{"formula": "ordered Cs1.5Rb0.5NaSb", "sg": "P3m1, no. 156", "xc": "DFT (PBEsol)", "bulk elastic modulus [GPa]": 12}
{"formula": "wurtzite BP", "sg": "P63mc", "xc": "PET-OMAD-S+D3(BJ) (machine-learned potential)", "atomic volume [A^3/atom]": 11.3, "experiment": "BP (F-43m): volume 11.77 Å³/atom (diffraction)"}
{"formula": "Nd3SrN", "sg": "Pm-3m", "xc": "MACE-MPA-0 (machine-learned potential)", "remark": "without LO-TO splitting", "highest Γ-point phonon frequency [cm-1]": 121}
{"formula": "Ni6SnSb", "sg": "P-6m2, no. 187", "xc": "HSE06 hybrid DFT", "mean density of states in a window of roughly ±0.2 eV centred on EF [states/eV per atom]": 0.378}